## Hg4CdSeTe4 [R3m], +4.5% equibiaxial strain in (11-20)
Stillinger-Weber (force field) results
remark: without LO-TO splitting
highest phonon wavenumber at q = 0 (without LO–TO splitting): 210 1/cm

## Al2Ta3Si4 [C2]
r²SCAN results
resistivity ρ at 300 K: 12.4 μΩ-cm

## La3CdO [Pm-3m], +2% [110] uniaxial strain, lateral dimensions fixed
r²SCAN results
elastic strain energy: 3.650 meV atom⁻¹
applied uniaxial stress (σ > 0 for tension): 2.179 GPa

## SnInV4C2 [P-6m2]
r²SCAN results
remark: without LO-TO splitting
highest phonon wavenumber at q = 0 (without LO–TO splitting): 662 1/cm

## Mg5CaP4 [P-3m1]
HSE06 results
atomic volume: 20.4 Å3/atom

## Zn2Au2Sr [I4/mmm]
optPBE-vdW results
remark: without LO-TO splitting
highest phonon wavenumber at q = 0 (without LO–TO splitting): 141 1/cm

## FrLi3S2 [P-3m1]
r²SCAN results
atomic volume: 33.6 Å3/atom

## In2Mg2Se3Te2 [P-3m1]
PBEsol+D3 results
hole effective mass (harmonic mean over directions): 0.273 m_e

## InAgCa [I4/mmm]
PET-OMat-S (machine-learned potential) results
Voigt–Reuss–Hill shear modulus: 19.33 GPa
modulus of elasticity (Hill average): 50.16 GPa
stiffness matrix element C11: 72.59 GPa
stiffness matrix element C12: 23.16 GPa
stiffness matrix element C13: 26.68 GPa
stiffness matrix element C33: 73.12 GPa

## niobium arsenide [I4_1md], +1.8% shear deformation between [100] and [001]
r²SCAN results
remark: without LO-TO splitting
highest phonon wavenumber at q = 0 (without LO–TO splitting): 268 1/cm
measured: NbAs (I41md): highest zone-centre phonon 268 cm⁻¹ (at room temperature, by Raman spectroscopy, on a single crystal)

## Ti2MoRu [Fm-3m]
mBEEF results
mean density of states in a window of roughly ±0.2 eV centred on E_F: 0.950 states/eV per atom
mean magnitude of the group velocity on the Fermi surface: 4.807 10⁵ m/s

## Zn3LaMg2 [P6/mmm]
MS2 results
mean density of states in a window of roughly ±0.2 eV centred on E_F: 0.441 states/eV per atom

## La2H2ClI3 [P3m1]
HSE06+D3 results
calculated smallest direct gap: 4.300 eV

## ZnIrBa2N [P4/mmm], uniaxially strained by +1% along [110]
rev-vdW-DF2 results
atomic volume: 25.8 Å3/atom

## nickel stannate [R-3], uniaxially strained by -2.25% along [11-20]
r²SCAN results
total magnetic moment per atom: 0.40 μB/atom

## HgMgO2 [R-3m], uniaxially strained by +1.2% along [0001]
PBEsol results
atomic volume: 13.4 Å3/atom